{"formula": "Sc2AlN3", "sg": "P-3m1", "case": "+1.6% uniaxial strain along [0001]", "xc": "GW (G0W0@PBE)", "calculated band gap [eV]": 1.41}
{"formula": "Ga4PAs2Sb", "sg": "#160", "case": "+3% (0001) biaxial strain", "xc": "DFT (PBEsol)", "calculated band gap [eV]": 0.00}
{"formula": "Sr2ZrHfO6", "sg": "#38", "case": "under 6 GPa", "xc": "GW (G0W0@PBE)", "calculated band gap [eV]": 5.16}
{"formula": "Pd2GeSi", "sg": "#26", "case": "-3% (001) biaxial strain", "xc": "rev-vdW-DF2", "calculated band gap [eV]": 0.00}
{"formula": "GaAlO3", "sg": "R3", "case": "+3% biaxial strain in the (0001) plane, other dimensions held", "experimental value": "GaAlO3 (alloy, R-3c): band gap = 6.45 eV (film, XPS energy-loss onset)", "xc": "HSE06@PBE", "calculated band gap [eV]": 4.92}
{"formula": "MgZnO2", "sg": "#31", "experimental value": "MgZnO2 (alloy, P63mc): band gap = 4.5 eV (film)", "xc": "hybrid DFT (HSE06)", "calculated band gap [eV]": 3.46}
{"formula": "Cs2TeCl3I3", "sg": "R3m", "xc": "PBE0@PBE", "calculated band gap [eV]": 3.17}
{"formula": "rutile GeO2", "experimental value": "band gap = 4.68 eV (rutile, 10 K, optical absorption)", "xc": "GW (G0W0@PBE)", "calculated band gap [eV]": 3.05}
{"formula": "W2MoO9", "sg": "P-3m1", "case": "+1.5% biaxial strain in the (0001) plane", "xc": "HSE06@PBE", "calculated band gap [eV]": 1.91}
{"formula": "CaMgOS", "sg": "#47", "xc": "revPBE", "calculated band gap [eV]": 0.61}
{"formula": "A15 V3Ga", "case": "[110], [001] shear strain component = +2.25%", "experimental value": "unstrained V3Ga (β, Cr3Si type, Pm-3n): band gap = 0 eV (a metal, no gap)", "xc": "DFT (PBEsol)", "calculated band gap [eV]": 0.00}
{"formula": "Ga2NSb", "sg": "#6", "xc": "PBEsol+D3(BJ)", "calculated band gap [eV]": 0.00}
{"formula": "rock-salt BaTe", "case": "-1.5% [111] uniaxial strain", "xc": "GW (G0W0@PBE)", "calculated band gap [eV]": 2.48}
{"formula": "Au3AgSn4", "sg": "P2/m", "xc": "DFT (PBE)", "calculated band gap [eV]": 0.00}
{"formula": "HfGeSi2O8", "sg": "#119", "xc": "DFT (PBE)", "calculated band gap [eV]": 1.64}
{"formula": "In3Ga2PSb4", "sg": "#160", "xc": "PBE+D4", "calculated band gap [eV]": 0.00}
{"formula": "LiPTeO6", "sg": "#74", "xc": "r²SCAN+D3(BJ)-ATM", "calculated band gap [eV]": 2.64}
{"formula": "Cd2MgSeTe2", "sg": "#156", "xc": "RPBE", "calculated band gap [eV]": 0.65}
{"formula": "Ag2CdGeSe4", "sg": "#121", "xc": "HSE03", "calculated band gap [eV]": 0.55}
{"formula": "Sr2TiSnO6", "sg": "I4/m", "xc": "hybrid DFT (HSE06)", "remark": "doubtful: the step to a band edge, which was taken from another method's bands, may not hold here", "calculated band gap [eV]": 4.70}
{"formula": "Pb2AlNbO6", "sg": "#123", "case": "+1% (001) biaxial strain", "xc": "HSE06@PBE", "calculated band gap [eV]": 2.40}
{"formula": "InGaAlAs3", "sg": "#25", "xc": "DFT (LDA)", "calculated band gap [eV]": 0.52}
{"formula": "CdInAlO4", "sg": "#160", "case": "+1.5% (0001) biaxial strain", "xc": "LAK", "calculated band gap [eV]": 1.61}
{"formula": "Zr4ZnGeC2", "sg": "#187", "case": "+1.2% [11-20] uniaxial strain", "xc": "DFT (PBE)", "calculated band gap [eV]": 0.00}
{"formula": "RhCo11", "sg": "#25", "xc": "SCAN", "calculated band gap [eV]": 0.00}
{"formula": "In3AlO6", "sg": "R3", "xc": "HSE06@PBE", "calculated band gap [eV]": 3.06}
{"formula": "monoclinic HfO2", "sg": "P21/c", "case": "-1.5% biaxial strain in the (001) plane", "experimental value": "unstrained HfO2 (monoclinic, P21/c): band gap = 5.54 eV (single crystal, optical measurement quoted from earlier work)", "xc": "PW91", "calculated band gap [eV]": 4.04}
{"formula": "Ba3Sr3Sn2S2", "sg": "#115", "xc": "revPBE", "remark": "doubtful: so small a gap may close between the k-points", "calculated band gap [eV]": 0.03}
{"formula": "Al3PAs2", "sg": "I-4m2", "xc": "HSE06@PBE", "calculated band gap [eV]": 2.15}
{"formula": "SnSi2C3", "sg": "#156", "xc": "HSE06+D3(BJ)", "calculated band gap [eV]": 1.51}
{"formula": "cubic In2Ge2O7", "experimental value": "In2Ge2O7 (C2/m): band gap = 4.43 eV", "xc": "HSE06@PBE", "calculated band gap [eV]": 2.63}
{"formula": "MgS2", "sg": "#166", "case": "initial structure: C2/m", "xc": "GW (G0W0@LDA)", "calculated band gap [eV]": 2.21}